First-principles data

AgAu (P3m1, #156) was studied in DFT-PBE, where its atomic volume equals 18.1 Å³/atom.
Experiment gives Ag3Sb (Pmm2) a volume of 18.93 Å³/atom (diffraction). Within optB86b-vdW, Ag₃Sb (P3̄m1, #164) is found to have an atomic volume of 19.7 Å³/atom.
Within DFT-PBEsol, MgZnO₂ (R3m, #160) (+0.75% (0001) biaxial strain) is found to have a lowest zone-center optical phonon frequency (negative if imaginary) of 117.5 1/cm.
Within DFT (LDA), YRh₃Al (Pm3̄m, #221) is found to have a VRH Poisson's ratio of 0.373.
Within r2SCAN+rVV10, TiMo₂ (I4/mmm, #139) is found to have a D(E) averaged from about 0.2 eV below to about 0.2 eV above E_F of 0.762 states/eV per atom and a ⟨v_F⟩ of 4.896 10⁵ m/s.
Experiment gives unstrained ZnO (P63mc) a band gap of 3.37 eV (300 K). Within HSE06@PBE, wurtzite ZnO ((0001) biaxial strain, ε_∥ = +1%, ε_⊥ = 0) is found to have a calculated smallest direct gap of 2.544 eV.
Within DFT-PBEsol, L21 YCu₂In is found to have a calculated band gap of 0.00 eV.
Within MEAM (force field), rock-salt TiC ((001) biaxial strain, ε_∥ = +2.4%, ε_⊥ = 0) is found to have an energy relative to the unstrained structure of 22.55 meV atom⁻¹ and a direction-averaged in-plane stress σ_ip (positive for tension) of 13.13 GPa.